First-principles data

1. InGaN2 (R3m, No. 160): PBE0 (remark: doubtful) calculated maximum gap around the Fermi energy 1.774 eV [observed: In0.5Ga0.5N (alloy, wurtzite, P63mc): band gap 1.75 eV (film, 295 K, optical absorption)]
2. (001) alpha-cristobalite silicon(IV) oxide surface (P4_12_12, No. 92), t_film = 8.8 Å: PBE+D3(BJ) ionisation energy 8.09 eV [observed: SiO2 (amorphous): ionisation energy 9.4 eV]
3. Cd2MnS3 (Imm2, No. 44): DFT (PBE) (remark: doubtful: it includes the strain energy of another functional's geometry) ΔH_f -0.70 eV atom⁻¹
4. orthorhombic GeS (Pnma), sheet, 2 layers: HSE06@PBE ionisation energy 5.16 eV [observed: GeS (orthorhombic (GeS-type, Pnma)): ionisation energy 5.7 eV (photoemission)]
5. TaNb2N3 (P-6m2, No. 187), neutral N self-interstitial, 24-atom supercell, referenced to the pure elements: PET-MAD-S 1.6 (machine-learned potential) E_f 4.61 eV
6. (110) TiMoN surface (Imma, No. 74), t_film = 7.4 Å: DFT (PBEsol) average DOS within approximately ±0.2 eV of the Fermi level 0.674 states/eV per atom
7. wulfenite (lead molybdenum oxide), (001) facet, t_film = 6.0 Å: B3LYP ionisation energy 8.13 eV
8. WGeSi, (100)-oriented slab, ~8 Å thick, outermost Ge replaced by Ti: DFT (PBEsol) average DOS within approximately ±0.2 eV of the Fermi level 0.575 states/eV per atom